Computed values

Formula & Symmetry & System & Method & Result & measured \\
\hline
pyrite-type iridium ditelluride & - & ε_[111] = -1.5%, uniaxial & DFT (PBE) & cell parameter a 6.529 angstrom; calculated density 10.68 g/cm3; average nearest-neighbor distance 2.684 angstrom; shortest Ir–neighbor distance in the first coordination shell 2.677 angstrom; longest Ir–X distance (X = first-shell neighbor) 2.708 angstrom; strain averaged over the two transverse directions 0.485 % & unstrained IrTe2 (P-3m1): density = 10.3 g/cm³ (X-ray density); unstrained IrTe2 (Pa-3): a = 6.432 Å (powder) \\
Mg-Dy-Ni compound MgDy$_{3}$Ni$_{3}$ & Pnma, #62 & - & DFT (PBE) & cell parameter a 15.60 angstrom; b 4.051 angstrom; cell length c 8.878 angstrom & - \\